Computed values

Crystal & Space group & System & Method & Remark & Volume [Å³/atom] & measured \\
\hline
CBrN & #129 & - & PET-MAD-S 1.6+D3(BJ) (machine-learned potential) & - & 23 & - \\
NiCo3 & P4/mmm & - & r²SCAN & - & 11 & - \\
ordered MgGeP0.5Sb1.5 & #5 & - & PET-MAD-S 1.6 (machine-learned potential) & - & 29 & - \\
Cd7S5SeTe & #160 & at a pressure of 4.5 GPa & r²SCAN & - & 21 & - \\
TiAg & Pm-3m & - & HSE & - & 18 & TiAg (P4/mmm): volume = 17.17 Å³/atom (diffraction) \\
Y-Ga compound YGa & #63 & - & PET-OMAD-S (machine-learned potential) & - & 23 & volume = 23.79 Å³/atom (diffraction) \\
BaAu2Si & R3m & - & HISS & - & 25 & - \\
Na2ScMnO4 & P2/m & - & MACE-MPA-0 (machine-learned potential) & - & 12 & - \\
ZrSeS & P-4m2 & +1% uniaxial strain along [100] & GFN1-xTB (tight binding) & - & 26 & - \\
Ti2PtSiGe & #87 & - & r²SCAN & - & 15 & - \\
Pb3TeSeI2 & #8 & - & SevenNet-0 (machine-learned potential) & - & 40 & - \\
Na2I3BrF2 & #107 & - & r²SCAN & - & 29 & - \\
TaO2 & I41/a & - & r²SCAN & - & 12 & volume = 11.31 Å³/atom (diffraction) \\
PdFe4 & C2/m & - & EAM (force field) & - & 12 & - \\
Ga2Al2NSb3 & P3m1 & - & r²SCAN & - & 24 & - \\
Cu2Te2Se & #12 & - & BEEF-vdW & - & 23 & - \\
potassium manganese fluoride K2MnF4 & #139 & - & r²SCAN & - & 16 & - \\
anti-La2O3-type Mg3N2 & - & ε_biax = -1.5% in the (11-20) plane & GGA-PBEsol & - & 11 & - \\
Ni-Fe compound NiFe & #221 & - & PET-OMat-S (machine-learned potential) & - & 11 & NiFe (P4/mmm): volume = 11.49 Å³/atom (diffraction) \\
Ta-W-Mo compound Ta5WMo6 & #71 & - & r2SCAN+rVV10 & - & 16 & - \\
barium platinum palladium arsenide Ba2Pt2Pd2As3 & #119 & - & r2SCAN+D3(BJ)-ATM & - & 22 & - \\
In-Sc-Pt-Ga compound InScPt2Ga2 & #164 & at a pressure of 2.5 GPa & MS-PBEl & doubtful: the cell may not be fully relaxed & 17 & - \\
TaFe4Cd & F-43m & - & DFT-LDA & - & 12 & - \\
chromium selenide Cr5Se4 & #87 & - & r²SCAN & - & 16 & - \\
magnesium niobium vanadium oxide MgNbVO6 & #8 & - & r²SCAN & - & 12 & - \\
strontium iridium indium oxide Sr2IrInO6 & #12 & ε_biax = -0.75% in the (001) plane & r²SCAN & - & 13 & - \\
CaGeAs2 & #122 & at a pressure of 0.5 GPa & HSE & - & 25 & - \\
C4H4N8O2 & #14 & uniaxially strained by -2.4% along [001] & MACE-MPA-0+D3(BJ) (machine-learned potential) & - & 11 & unstrained C4H4N8O2 (P21/c): volume = 10.03 Å³/atom (153 K, diffraction) \\
RuS4 & C2/c & - & DFT-LDA & doubtful: it relaxed to a cell whose proportions differ from the given one's by over 8% & 19 & - \\
titanium telluride Ti5Te4 & #87 & uniaxially strained by -3% along [110] & PET-MAD-S 1.6 (machine-learned potential) & - & 21 & unstrained Ti5Te4 (I4/m): volume = 21.65 Å³/atom (diffraction) \\
Y-Co compound YCo & #63 & uniaxially strained by -3% along [100] & PET-OMAD-S (machine-learned potential) & - & 19 & - \\
cherepanovite (RhAs) & - & - & GGA-PBEsol & - & 15 & volume = 15.09 Å³/atom (diffraction) \\